cubic HfO2 by PBEsol -> average volume per atom 10.7 A^3/atom [observed: volume 11.15 Å³/atom (diffraction)]